- Li2CN2 (I4/mmm), +1% biaxial strain in the (001) plane: PET-OMat-S (machine-learned potential) average volume per atom 12.1 Å³ per atom; vs measured: unstrained Li2CN2 (I4/mmm): volume = 11.78 Å³/atom (diffraction)